Computed values

Crystal & Space group & Case & Method & Calculated min. direct gap [eV] & experimental value \\
\hline
indium gallium phosphide In$_2$GaP$_3$ & I$\bar{4}$m2 & -3% biaxial strain in (110), no Poisson relaxation & HSE06@PBE & 1.883 & - \\
KH$_2$PO$_3$S & Cm & ε$_{biax}$ = +3% in the (100) plane & GW (G₀W₀@PBE) & 7.309 & - \\
double perovskite Cs2AgAsCl6 & Fm-3m & +2.4% uniaxial strain along [001] & DFT (PBE) & 2.275 & - \\
beta-tridymite SiO2 & P63/mmc & -3% biaxial strain in the (11-20) plane & PBE+D4 & 5.247 & unstrained SiO2 (P42/mnm): optical gap 8.75 eV (single crystal, 290 K, optical absorption threshold) \\
sinoite (Si$_2$N$_2$O) & - & ε$_{biax}$ = +1.2% in the (010) plane & GW (G₀W₀@PBE) & 6.864 & - \\
calcium fluoride CaF$_2$ & Fm$\bar{3}$m & - & DFT (r2SCAN) & 8.294 & smallest direct gap 12.1 eV (far-UV reflectance) \\
GeSi$_5$ & Pmma & 4.5 GPa & HSEsol & 1.190 & - \\
TiSn$_3$S$_3$Se$_5$ & P3m1 & ε$_{biax}$ = +1% in the (0001) plane & hybrid DFT (HSE06) & 1.066 & - \\
ordered ZnS$_{0.5}$Se$_{0.5}$ & P3m1 & - & HSE03 & 2.331 & - \\
cubic AlLaO3 & Pm-3m & +3% uniaxial strain along [110] & DFT (r2SCAN) & 3.784 & unstrained AlLaO3 (perovskite, R-3c): band gap 5.6 eV \\
tin hafnium fluoride Sn$_3$HfF$_{10}$ & Pmmm & 9 GPa & PBE0@PBE & 4.049 & - \\
In$_2$GaAlS$_5$O & Cm & -2.4% uniaxial strain parallel to [010] & optB88-vdW & 0.539 & - \\
c-BN & - & 3 GPa & DFT (r2SCAN) & 9.625 & BN (hexagonal (h-BN), P63/mmc): smallest direct gap 6.4 eV (film, 300 K, photocurrent spectroscopy) \\
ordered W$_{0.5}$Mo$_{0.5}$Te$_2$ & P$\bar{3}$m1 & +2% [0001] uniaxial strain, lateral dimensions fixed & LAK & 1.032 & - \\
Ca3Ga2O5Cl2 & I4/mmm & -1% uniaxial strain along [110] & PBE+D3(BJ) & 3.353 & - \\
Hf3ZrO8 & Pmm2 & +1.6% biaxial strain in the (001) plane & HSE06@PBE & 6.202 & - \\
MgZnSi$_2$O$_6$ & R3 & - & DFT (PBEsol) & 4.726 & - \\
aluminum nitride AlN & - & +1.5% uniaxial strain parallel to [11$\bar{2}$0] & GW (G₀W₀@PBE) & 5.669 & unstrained AlN (2H, P63mc): band gap 6.2 eV (direct) \\
gallium oxide Ga$_2$O$_3$ & P3$_1$21 & - & GLLB-SC & 4.151 & Ga2O3 (β, C2/m): smallest direct gap 4.9 eV (ARPES) \\
t-ZrO$_2$ & - & - & HSE06@PBE & 6.207 & ZrO2 (tetragonal, P42/nmc): smallest direct gap 5.87 eV (film, nanostructure, 5 nm layers in Al2O3 nanolaminate, Al2O3 absorption subtracted, optical transmission and reflection) \\
SnSi7 & I-42m & - & r2SCAN+rVV10 & 0.771 & - \\
B$_6$Sb & R$\bar{3}$m & - & RPBE+D3 & 2.443 & - \\
HfNBr & Pmmn & at 4 GPa & PBE0@PBE & 3.965 & - \\
Cd$_3$S$_2$Se & P3m1 & ε$_{biax}$ = -2% in the (0001) plane & PBE+SOC & 0.485 & - \\
TiGe & F-43m & on the lattice of SnGe & LAK & 0.748 & - \\
ordered Hf$_{0.5}$Zr$_{0.5}$Cl$_4$ & P2 & - & HSE06@PBE & 5.263 & - \\
BAs & P-6m2 & - & PBE0@PBE & 1.643 & BAs (zinc blende, F-43m): smallest direct gap 4.12 eV (300 K, spectroscopic ellipsometry) \\
perovskite CsCaF$_3$ & - & - & DFT (PBEsol) & 7.073 & - \\
CdSiO3 & Pmn21 & on the lattice of ZnSiO3 & DFT (r2SCAN) & 1.999 & unstrained CdSiO3 (P21/c): band gap 5.1 eV (powder, 10 K, synchrotron UV-VUV luminescence excitation edge) \\
AlNaCs2Cl6 & Fm-3m & - & hybrid DFT (HSE06) & 5.596 & - \\
potassium tantalum oxide KTaO$_3$ & Pm$\bar{3}$m & +2.4% biaxial strain in (111), no Poisson relaxation & revPBE & 2.662 & unstrained KTaO3 (Pm-3m): smallest direct gap 4.35 eV (single crystal, spectroscopic ellipsometry) \\
barium silver zirconium telluride BaAg$_2$ZrTe$_4$ & Cmm2 & +1% uniaxial strain parallel to [010] & B3LYP & 2.704 & - \\